DFT results

In5NP3As (Cm) by PBE → a 21.52 angstrom, unit-cell edge length b 4.108 angstrom, unit cell dimension c 5.773 angstrom, theoretical density 5.106 g/cm^3, average nearest-neighbour interatomic distance 2.439 angstrom, conventional unit cell angle β 105.6 deg
RbAu3S2 (C2/m) by r2SCAN → a 19.96 angstrom, unit-cell edge length b 4.426 angstrom, unit cell dimension c 8.354 angstrom, theoretical density 7.292 g/cm^3, average nearest-neighbour interatomic distance 2.487 angstrom, conventional unit cell angle β 113.9 deg
SnSi5C6 (R3), +0.8% biaxial strain in the (0001) plane by PBEsol → a 5.510 angstrom, unit cell dimension c 15.50 angstrom, theoretical density 4.049 g/cm^3, average nearest-neighbour interatomic distance 1.915 angstrom, minimum first-shell distance around Sn 2.114 angstrom, longest Sn–neighbour distance in the first coordination sphere 2.128 angstrom
InBP2 (R3m) by r2SCAN → a 3.670 angstrom, unit cell dimension c 18.79 angstrom, theoretical density 4.264 g/cm^3, average nearest-neighbour interatomic distance 2.127 angstrom
LaLuAl2O6 (Pmma) by PBE → a 7.522 angstrom, unit-cell edge length b 5.313 angstrom, unit cell dimension c 5.331 angstrom, theoretical density 7.231 g/cm^3, average nearest-neighbour interatomic distance 1.989 angstrom
Cr2WMoN4 (Pmm2), -0.75% biaxial strain in the (001) plane by PBEsol → a 2.776 angstrom, unit-cell edge length b 5.381 angstrom, unit cell dimension c 4.798 angstrom, theoretical density 10.19 g/cm^3, average nearest-neighbour interatomic distance 2.069 angstrom, minimum first-shell distance around N 2.056 angstrom
ilmenite-type MnTiO3, +1% uniaxial strain along [0001] by PBEsol → a 5.076 angstrom, unit cell dimension c 14.28 angstrom, theoretical density 4.716 g/cm^3, average nearest-neighbour interatomic distance 1.926 angstrom, minimum first-shell distance around Mn 2.070 angstrom, longest Mn–neighbour distance in the first coordination sphere 2.218 angstrom [expt.: unstrained MnTiO3 (R-3): density = 4.54 g/cm³ (298 K); unstrained MnTiO3 (ilmenite, R-3): a = 5.139, c = 14.286 Å]
HgCuAs (P4/nmm), at 6 GPa by PBE → a 3.855 angstrom, unit cell dimension c 7.154 angstrom, theoretical density 10.59 g/cm^3, average nearest-neighbour interatomic distance 2.476 angstrom, minimum first-shell distance around Hg 2.726 angstrom, longest Hg–neighbour distance in the first coordination sphere 2.831 angstrom
Y2ScAlO6 (P-6m2), at 3 GPa by PBEsol → a 3.491 angstrom, unit cell dimension c 11.66 angstrom, theoretical density 4.665 g/cm^3, average nearest-neighbour interatomic distance 1.998 angstrom, minimum first-shell distance around Y 2.243 angstrom, longest Y–neighbour distance in the first coordination sphere 2.257 angstrom
Zr3CN (R3c), +3.6% biaxial strain in the (0001) plane by PBE → a 5.918 angstrom, unit cell dimension c 15.62 angstrom, theoretical density 6.304 g/cm^3, average nearest-neighbour interatomic distance 2.319 angstrom, minimum first-shell distance around Zr 2.311 angstrom, longest Zr–neighbour distance in the first coordination sphere 2.379 angstrom
CaCN2 (R-3m) by PBE → a 3.722 angstrom, unit cell dimension c 14.87 angstrom, theoretical density 2.237 g/cm^3, average nearest-neighbour interatomic distance 1.548 angstrom [expt.: a = 3.67, c = 14.85 Å (CsCl2I type), density = 2.29 g/cm³ (trigonal, 293 K)]
Co2Pt2PdNi (C2/m), +1% biaxial strain in the (001) plane by PBE → a 8.367 angstrom, unit-cell edge length b 3.852 angstrom, unit cell dimension c 5.274 angstrom, theoretical density 13.78 g/cm^3, average nearest-neighbour interatomic distance 2.626 angstrom, minimum first-shell distance around Pt 2.621 angstrom
body-centered cubic Rb by PBEsol → a 5.562 angstrom, theoretical density 1.649 g/cm^3, average nearest-neighbour interatomic distance 4.817 angstrom [expt.: a = 5.7 Å (bcc), density = 1.532 g/cm³ (body-centered cubic)]
SiGe (C2/m), +1.5% biaxial strain in the (100) plane by PBE → a 13.13 angstrom, unit-cell edge length b 4.029 angstrom, unit cell dimension c 11.39 angstrom, theoretical density 3.697 g/cm^3, average nearest-neighbour interatomic distance 2.414 angstrom, minimum first-shell distance around Si 2.377 angstrom
Ni2TiO4 (Fd-3m), at 10 GPa by PBEsol → a 8.141 angstrom, theoretical density 5.645 g/cm^3, average nearest-neighbour interatomic distance 1.875 angstrom, mean distance d_avg of the 6 nearest atoms from the Ni site 2.000 angstrom
W3MoGeSi7 (Imm2), +1.2% biaxial strain in the (001) plane by PBEsol → a 4.606 angstrom, unit-cell edge length b 9.213 angstrom, unit cell dimension c 7.834 angstrom, theoretical density 9.159 g/cm^3, average nearest-neighbour interatomic distance 2.584 angstrom, minimum first-shell distance around W 2.607 angstrom
MgTi11Si8 (P4/m) by PBE → a 6.709 angstrom, unit cell dimension c 6.862 angstrom, theoretical density 4.170 g/cm^3, average nearest-neighbour interatomic distance 2.510 angstrom, minimum first-shell distance around Si 2.373 angstrom, longest Si–neighbour distance in the first coordination sphere 2.693 angstrom
Tb2MnCrC4 (Pmmn) by PBE → a 3.428 angstrom, unit-cell edge length b 9.579 angstrom, unit cell dimension c 5.889 angstrom
LiV5Cu6O12 (C2) by PBE+U → a 5.952 angstrom, unit-cell edge length b 8.753 angstrom, unit cell dimension c 9.750 angstrom, conventional unit cell angle β 91.80 deg
FePtNi2 (Pmma), -1.5% biaxial strain in the (100) plane by PBEsol → a 5.301 angstrom, unit-cell edge length b 3.490 angstrom, unit cell dimension c 5.084 angstrom, theoretical density 13.01 g/cm^3, average nearest-neighbour interatomic distance 2.435 angstrom, minimum first-shell distance around Pt 2.542 angstrom
Hf4ZrTa5Si6 (P3) by PBEsol → a 7.674 angstrom, unit cell dimension c 5.320 angstrom, theoretical density 11.49 g/cm^3, average nearest-neighbour interatomic distance 2.644 angstrom, minimum first-shell distance around Ta 2.625 angstrom, longest Ta–neighbour distance in the first coordination sphere 2.945 angstrom
Pb3ZrTi2O9 (Pmm2), +3% biaxial strain in the (100) plane by LDA → a 3.850 angstrom, unit-cell edge length b 12.07 angstrom, unit cell dimension c 4.315 angstrom, theoretical density 7.889 g/cm^3, average nearest-neighbour interatomic distance 2.015 angstrom, minimum first-shell distance around Ti 1.753 angstrom
InAlO3 (P63/mmc) by PBEsol → a 3.256 angstrom, unit cell dimension c 11.91 angstrom, theoretical density 5.767 g/cm^3, average nearest-neighbour interatomic distance 1.940 angstrom
W4S7Se (P3m1), at 0.5 GPa by PBE+D3(BJ) → a 3.164 angstrom, unit cell dimension c 24.27 angstrom, theoretical density 8.196 g/cm^3, average nearest-neighbour interatomic distance 2.417 angstrom, minimum first-shell distance around S 2.401 angstrom, longest S–neighbour distance in the first coordination sphere 2.409 angstrom
Pt (Fm-3m), at 4.5 GPa by PBEsol → a 3.897 angstrom, theoretical density 21.89 g/cm^3, average nearest-neighbour interatomic distance 2.756 angstrom, minimum first-shell distance around Pt 2.756 angstrom, longest Pt–neighbour distance in the first coordination sphere 2.756 angstrom, ΔV/V0 -1.480 % [expt.: Pt (cubic, Fm-3m) at ambient pressure: density = 21.4 g/cm³; Pt (fcc (A1), Fm-3m) at ambient pressure: a = 3.912 Å]
antifluorite Rh2P by r2SCAN → a 5.509 angstrom, theoretical density 9.408 g/cm^3, average nearest-neighbour interatomic distance 2.385 angstrom [expt.: a = 5.516 Å, density = 9.13 g/cm³ (cubic)]
MnRhCoSn (F-43m), at 15 GPa by PBEsol → a 5.944 angstrom, theoretical density 10.61 g/cm^3, average nearest-neighbour interatomic distance 2.574 angstrom, mean distance d_avg of the 8 nearest atoms from the Co site 2.574 angstrom [expt.: MnRhCoSn (F-43m) at ambient pressure: a = 6.149 Å (powder XRD)]
Na2NiP2O7 (C2/c) by PBE+U → a 14.90 angstrom, unit-cell edge length b 5.803 angstrom, unit cell dimension c 8.271 angstrom, conventional unit cell angle β 115.7 deg
W3Re (Immm), +3% uniaxial strain along [001] by PBEsol → a 3.111 angstrom, unit-cell edge length b 4.402 angstrom, unit cell dimension c 9.142 angstrom, theoretical density 19.57 g/cm^3, average nearest-neighbour interatomic distance 2.696 angstrom, minimum first-shell distance around Re 2.695 angstrom
Nb3TaO8 (C222), at 4 GPa by r2SCAN → a 5.664 angstrom, unit-cell edge length b 8.717 angstrom, unit cell dimension c 5.679 angstrom, theoretical density 6.960 g/cm^3, average nearest-neighbour interatomic distance 1.983 angstrom, minimum first-shell distance around O 1.948 angstrom
TaVWN3 (Amm2), at 1.5 GPa by r2SCAN → a 2.805 angstrom, unit-cell edge length b 2.858 angstrom, unit cell dimension c 14.78 angstrom, theoretical density 12.83 g/cm^3, average nearest-neighbour interatomic distance 2.148 angstrom, minimum first-shell distance around Ta 2.155 angstrom
KCoVO4 (Pnma) by PBE+U → a 6.970 angstrom, unit-cell edge length b 6.216 angstrom, unit cell dimension c 9.887 angstrom